{"formula": "SnGeSi4", "sg": "Imm2", "case": "(010) slab, 4.0 Å film, hydrogen-capped", "xc": "GGA-PBE", "valence band maximum below the vacuum level [eV]": 4.81}
{"formula": "Li2ClF", "sg": "P4/mmm", "case": "(110) surface, 16.5 Å film", "xc": "LDA", "valence band maximum below the vacuum level [eV]": 7.61}
{"formula": "HfZrO4", "case": "sheet", "xc": "GGA-PBEsol", "valence band maximum below the vacuum level [eV]": 7.90}
{"formula": "YSc5N6", "sg": "Cmmm", "case": "(010) slab, 20.4 Å film", "xc": "r²SCAN", "valence band maximum below the vacuum level [eV]": 3.96}
{"formula": "WSiC2", "sg": "R3m", "case": "(11-20) slab, 6.2 Å film", "xc": "GGA-PBE", "valence band maximum below the vacuum level [eV]": 4.68}
{"formula": "Al4As3Sb", "sg": "Cm", "case": "(010) surface, 6.2 Å film", "xc": "HSE06@PBE", "valence band maximum below the vacuum level [eV]": 5.62}
{"formula": "BAlP2", "sg": "R3m", "case": "(11-20) slab, 7.0 Å film", "xc": "GGA-PBEsol", "valence band maximum below the vacuum level [eV]": 5.39}
{"formula": "Pt3S3Te2Se", "case": "2D sheet", "xc": "GGA-PBEsol", "remark": "doubtful", "valence band maximum below the vacuum level [eV]": 4.88}
{"formula": "rutile TiO2", "sg": "P4_2/mnm", "case": "(001) slab, 4.5 Å film", "xc": "GGA-PBE", "valence band maximum below the vacuum level [eV]": 5.42, "expt.": "ionisation energy 7.36 eV (single crystal, (001) face, photoelectron spectroscopy)"}
{"formula": "Bi2Sb2SeS3Te2", "case": "sheet", "xc": "WC", "valence band maximum below the vacuum level [eV]": 5.94}
{"formula": "PbCdTe2", "sg": "R-3m", "case": "(11-20) surface, 4.5 Å film", "xc": "GGA-PBEsol", "valence band maximum below the vacuum level [eV]": 4.93}
{"formula": "ordered Si0.5Ge0.5", "sg": "P-3m1", "case": "(11-20) slab, 4.0 Å film, hydrogen-capped", "xc": "GGA-PBEsol", "valence band maximum below the vacuum level [eV]": 5.48}